When CaTiO3 (perovskite, Pnma) is measured, the formation enthalpy is -397 kcal/mol (298 K). We ran GGA-PBE on calcium titanium oxide in R3m, rhombohedral and found that its formation energy is -3.1 eV/atom.
We ran GGA-PBE on HfMoCN in P3m1, trigonal and found that its formation energy is -0.7 eV/atom.
We ran GGA-PBEsol on Fe14CoNi in Cmmm, orthorhombic and found that its formation energy is 0.0 eV/atom.
When Pb2HfSnO6 in R3m is calculated with GGA-PBEsol, the formation energy is -2.1 eV/atom.
We ran MS2 on W2CrO9 in Cmmm, orthorhombic (remark: doubtful: it includes the strain energy of another functional's geometry) and found that its formation energy is -1.8 eV/atom.
We ran GGA-PBE on Al4P2AsSb in R3m, rhombohedral and found that its formation energy is -0.4 eV/atom.
When HfSnGe2O8 in I-4, tetragonal is calculated with PW91 (remark: doubtful: it includes the strain energy of another functional's geometry), the formation energy is -2.0 eV/atom.
We ran rVV10 on Y2Ge2Te5 in P-3m1 and found that its formation energy is -0.8 eV/atom.
When Heusler AuCuZn2 in Fm-3m, cubic is calculated with GGA-PBE, the formation energy is -0.2 eV/atom.
When Na2PO8Br in P3, trigonal is calculated with LDA (remark: doubtful: it includes the strain energy of another functional's geometry), the formation energy is -1.0 eV/atom.
When ordered Sn0.5Ge0.5 in I-4m2, tetragonal is calculated with PET-MAD-S 1.6 (machine-learned potential), the formation energy is 0.3 eV/atom.
When Ge3C in R3m, rhombohedral is calculated with r²SCAN, the formation energy is 0.6 eV/atom.
We ran PET-OMat-S (machine-learned potential) on AsP2 in C2/m, monoclinic (remark: doubtful: it includes the strain energy of another functional's geometry) and found that its formation energy is 0.2 eV/atom.
Measurements on SnS2 (P-3m1) find a formation enthalpy of -150 kJ/mol, or -0.53 eV/atom (298 K, thermochemical tables). When 4H-SnS2 in P63mc is calculated with PBE+D3, the formation energy is -0.5 eV/atom.
We ran SevenNet-0 (machine-learned potential) on Sc2Se2Te in I-4m2, tetragonal and found that its formation energy is -1.4 eV/atom.
We ran GGA-PBEsol on CPb3 in P-4m2 and found that its formation energy is 0.9 eV/atom.
When Mg4Tm2ErNi4 in Immm, orthorhombic is calculated with GGA-PBE, the formation energy is -0.1 eV/atom.
We ran MACE-MPA-0 (machine-learned potential) on Ba3PbTa2O9 in P-3m1 and found that its formation energy is -2.8 eV/atom.
When ordered SnS1.5Te0.5 in P3m1, trigonal is calculated with PBE+D3(BJ), the formation energy is -0.4 eV/atom.
When Ga3P2As in P3m1, trigonal is calculated with GGA-PBEsol, the formation energy is -0.4 eV/atom.
We ran GGA-PBEsol on GaAlO3 in Cm and found that its formation energy is -2.5 eV/atom.
Experiment gives MoN (phase not stated) a formation enthalpy of -70 kJ/mol. We ran optB88-vdW on MoN in I4/mmm and found that its formation energy is -0.5 eV/atom.
We ran optB86b-vdW on SnPb2CGe2 in P3m1 and found that its formation energy is 0.7 eV/atom.
We ran PET-MAD-S 1.6 (machine-learned potential) on Sn3GeSi2 in Imm2, orthorhombic and found that its formation energy is 0.1 eV/atom.
We ran r²SCAN on ScRuGa2 in Fm-3m, cubic and found that its formation energy is -0.6 eV/atom.
When TiTaSi4 in F222, orthorhombic is calculated with GGA-PBE, the formation energy is -0.5 eV/atom.
When CsPbIBr2 in P4/mmm is calculated with SevenNet-l3i5 (machine-learned potential), the formation energy is -1.3 eV/atom.
We ran GGA-PBE on Ta2Nb3TiC6 in Pm, monoclinic (remark: doubtful: it includes the strain energy of another functional's geometry) and found that its formation energy is -0.7 eV/atom.
When ordered Sn0.25Si0.75 in P3m1, trigonal is calculated with LDA, the formation energy is 0.1 eV/atom.
We ran GGA-PBEsol on Nb3Ti2N5 in I4/mmm, tetragonal and found that its formation energy is -1.5 eV/atom.
When Sc2CO in P-6m2, hexagonal is calculated with SevenNet-0 (machine-learned potential), the formation energy is -1.8 eV/atom.
We ran GGA-PBEsol on CdZn2Sn in F-43m, cubic and found that its formation energy is 0.2 eV/atom.